We ran hybrid DFT (HSE06) on Tl<sub>2</sub>ZnF<sub>4</sub> in I4/mmm, #139 and found that its V/N is 18 Å³/atom.

As measured, Sr2YTaO6 (P21/c) has a volume of 14.04 Å³/atom (293 K, diffraction). We ran DFT (r2SCAN) on Sr2YTaO6 in R-3 and found that its V/N is 14 Å³/atom.

Measurements on BaF2 (Fm-3m) find a volume of 19.86 Å³/atom (diffraction). When BaF<sub>2</sub> in Cmcm, #63 is calculated with DFT (PBE), the V/N is 19 Å³/atom.

When K<sub>2</sub>MgSiS<sub>4</sub> in C2, #5 is calculated with HSEsol, the V/N is 27 Å³/atom.

In experiments on Na2Al2O(BO3)2 (P-31c), the volume is 11.78 Å³/atom (diffraction). We ran DFT (r2SCAN) on Na2Al2O(BO3)2 in P312 and found that its V/N is 12 Å³/atom.

When LiAsSe2 (Cc) is measured, the volume is 21.74 Å³/atom (100 K, diffraction). We ran hybrid DFT (HSE06) on β-LiAsSe<sub>2</sub> and found that its V/N is 23 Å³/atom.

We ran DFT (r2SCAN) on Ca<sub>3</sub>N<sub>2</sub> in C2/m, #12 and found that its V/N is 17 Å³/atom.

When Ba2O(O2) in P-6m2 is calculated with DFT (r2SCAN), the V/N is 20 Å³/atom.

We ran DFT (r2SCAN) on SrPd<sub>2</sub>AuZn<sub>2</sub> in Cmmm, #65 and found that its V/N is 19 Å³/atom.

When Bi<sub>2</sub>ScS<sub>4</sub>Br in C2/m, #12 is calculated with vdW-DF-cx, the V/N is 23 Å³/atom.

We ran DFT (r2SCAN) on Y<sub>3</sub>FeCrN<sub>5</sub> in Imm2, #44 and found that its V/N is 12 Å³/atom.

When YRu<sub>2</sub> in P6<sub>3</sub>/mmc, #194 (treated as non-magnetic) is calculated with DFT (r2SCAN), the V/N is 18 Å³/atom.

When TbCo2B2 in #139 is calculated with DFT (PBE), the V/N is 12 Å³/atom.

When VReSi2As2 in P2_1/m (NM calculation) is calculated with DFT (r2SCAN), the V/N is 15 Å³/atom.

We ran r2SCAN+U on Li2CoSiO4 in Cm and found that its V/N is 10 Å³/atom.

We ran DFT (r2SCAN) on MoBe4Si in F-43m and found that its V/N is 10 Å³/atom.

We ran DFT (r2SCAN) on ScTaBe<sub>2</sub>B<sub>2</sub> in P-6m2, #187 and found that its V/N is 11 Å³/atom.

When NaRhP in P4/nmm, #129 is calculated with r2SCAN+rVV10, the V/N is 17 Å³/atom.

We ran DFT (PBE) on CsAuHg in P6<sub>3</sub>/mmc, #194 and found that its V/N is 38 Å³/atom.

We ran hybrid DFT (HSE06) on B<sub>2</sub>O<sub>2</sub>NH in Cc, #9 and found that its V/N is 11 Å³/atom.

When RbAuCl2 in C2/m is calculated with r2SCAN+rVV10, the V/N is 30 Å³/atom.

In the lab, Rb2SbBr6 (I41/amd) shows a volume of 34.54 Å³/atom (diffraction). We ran r2SCAN+rVV10 on Rb<sub>2</sub>SbBr<sub>6</sub> in Fm-3m, #225 and found that its V/N is 33 Å³/atom.

When CoMoO(PO4) in C2/c is calculated with DFT (r2SCAN), the V/N is 12 Å³/atom.

When W3Pt in P63/mmc is calculated with DFT (r2SCAN), the V/N is 16 Å³/atom.